DFT results

blue gold (AuIn₂)
functional: DFT (PBE)
second-order elastic constant C44: 19.94 GPa
Poisson's ratio (Voigt–Reuss–Hill average): 0.345
aggregate compressional wave velocity VP: 2.894 km s⁻¹
vt (polycrystal): 1.407 km s⁻¹
elastic-constant Debye temperature TD: 161.1 K
experiment: Debye temperature = 187 K (CaF2 type, calorimetric, from 1.4-4.2 K heat capacity, low-temperature calorimetry)

LaAg [Pm3̄m]
functional: DFT (PBEsol)
second-order elastic constant C44: 23.89 GPa
Poisson's ratio (Voigt–Reuss–Hill average): 0.388
aggregate compressional wave velocity VP: 3.141 km s⁻¹
vt (polycrystal): 1.342 km s⁻¹
elastic-constant Debye temperature TD: 151.7 K
experiment: C44 = 20.9 GPa (270 K, elastic constant measurement), Debye temperature = 125 K (cubic, calorimetric)

wurtzite indium(III) arsenide
functional: DFT (PBE)
remark: doubtful
second-order elastic constant C44: 20.26 GPa
Poisson's ratio (Voigt–Reuss–Hill average): 0.289
Vickers hardness HV from an empirical formula: 3.591 GPa
aggregate compressional wave velocity VP: 3.882 km s⁻¹
vt (polycrystal): 2.115 km s⁻¹
elastic-constant Debye temperature TD: 227.0 K
experiment: InAs (F-43m): Poisson's ratio = 0.282 (isotropic average of measured elastic constants), longitudinal speed of sound = 4.35 km/s, transverse speed of sound = 2.35 km/s; InAs (sphalerite, F-43m): Vickers hardness = 3.3 GPa; InAs (zincblende, F-43m): Debye temperature = 251 K (calorimetric, low-temperature limit)

In₂GaAl₃Sb₆ [P3m1]
functional: PET-OMat-S (machine-learned potential)
second-order elastic constant C44: 19.65 GPa
Poisson's ratio (Voigt–Reuss–Hill average): 0.273
Vickers hardness HV from an empirical formula: 3.513 GPa
aggregate compressional wave velocity VP: 3.955 km s⁻¹
vt (polycrystal): 2.209 km s⁻¹
elastic-constant Debye temperature TD: 230.0 K

Sn2GeC [P-4m2]
functional: PET-MAD-S 1.6 (machine-learned potential)
second-order elastic constant C44: 45.36 GPa
Poisson's ratio (Voigt–Reuss–Hill average): 0.300
Vickers hardness HV from an empirical formula: 5.560 GPa
aggregate compressional wave velocity VP: 4.580 km s⁻¹
vt (polycrystal): 2.448 km s⁻¹
elastic-constant Debye temperature TD: 291.6 K

Cu₃Co₂Ni₃ [P4̄m2]
functional: EAM (force field)
second-order elastic constant C44: 107.5 GPa
Poisson's ratio (Voigt–Reuss–Hill average): 0.303
aggregate compressional wave velocity VP: 5.343 km s⁻¹
vt (polycrystal): 2.842 km s⁻¹
elastic-constant Debye temperature TD: 421.7 K

In₂Ga₄Sb₃As₃ [P3m1]
functional: PET-OMat-S (machine-learned potential)
second-order elastic constant C44: 22.98 GPa
Poisson's ratio (Voigt–Reuss–Hill average): 0.259
Vickers hardness HV from an empirical formula: 4.037 GPa
aggregate compressional wave velocity VP: 3.954 km s⁻¹
vt (polycrystal): 2.254 km s⁻¹
elastic-constant Debye temperature TD: 243.1 K

YBiO₄ [I4₁/amd]
functional: MACE-MPA-0 (machine-learned potential)
second-order elastic constant C44: 34.40 GPa
Poisson's ratio (Voigt–Reuss–Hill average): 0.362
aggregate compressional wave velocity VP: 4.718 km s⁻¹
vt (polycrystal): 2.191 km s⁻¹
elastic-constant Debye temperature TD: 290.2 K